Crystal & Space group & System & experiment & Method & Remark & Result \\
\hline
MoVSe4 & Pmma & neutral Se vacancy (next to 1 Mo and 2 V), 24-atom cell, from the pure elements & - & rVV10 & - & defect formation energy 2.24 eV \\
Zr2TiPdNi3P4 & Pm & - & - & SevenNet-l3i5 (machine-learned potential) & - & formation energy from the elements -1.00 eV per atom \\
MgFeNi2C & P4/mmm & - & - & PBEsol+DMFT & - & maximum long-time d-shell magnetic moment in the paramagnetic phase 0.791 μB; largest unscreened (instantaneous) d-shell local moment 1.835 μB; m*/m$_{band}$ 1.924 \\
BaSrNiSbO$_{6}$ & F$\bar{4}$3m & - & - & TM & doubtful: the cell and its end members may not have kept one structure & mixing energy relative to Ba$_{2}$NiSbO$_{6}$ and Sr$_{2}$NiSbO$_{6}$ in the Fm$\bar{3}$m structure 7.106 meV/atom \\
YbTl$_{3}$(111) & Pm$\bar{3}$m & 10.9 Å slab & - & r2SCAN & - & surface energy per unit area 0.50 J/m² \\
Hf3TiP4 & P3m1 & - & - & SevenNet-0 (machine-learned potential) & - & B$_{0}$ 125 GPa \\
Ti$_{5}$NbTa$_{2}$C$_{6}$ & Amm2 & - & - & PET-OMAD-S (machine-learned potential) & - & polycrystalline shear wave velocity 4.051 km/s; θ$_{D}$ from the mean sound velocity 592.8 K \\
tetragonal rutile SnO$_{2}$ & - & - & optical gap 3.63 eV (powder, diffuse reflectance) & HSE06 & - & calculated largest energy gap near the Fermi level 2.793 eV; calculated highest occupied to lowest unoccupied eigenvalue gap 2.793 eV \\
In4GaAl3Sb8 & R3m & Si substituting for In (site 1 of 2), 1 in 8 & - & HSE06 & - & calculated largest energy gap near the Fermi level 0.430 eV; calculated highest occupied to lowest unoccupied eigenvalue gap 0.000 eV \\
Ca2Mg5As3N2 & I4/mmm & neutral Mg vacancy (site 2 of 2), 24-atom cell & - & HSE06 & - & electronic DOS in a window of about ±0.4 eV centered on the Fermi energy 0.546 states/eV per atom \\
Ca$_{2}$SnBiO$_{6}$ & R3 & neutral Sn$_{Ca}$ defect (site 1 of 2), 30 atoms per supercell, pure elements as reference & - & PBEsol & - & defect formation energy 1.42 eV \\
Fe$_{3}$Pd$_{5}$ & Cmmm & - & - & r2SCAN & - & electronic DOS in a window of about ±0.4 eV centered on the Fermi energy 0.691 states/eV per atom; spin polarization ratio near the Fermi energy -62.40 %; max. atomic spin moment m$_{s}$ 3.450 μB \\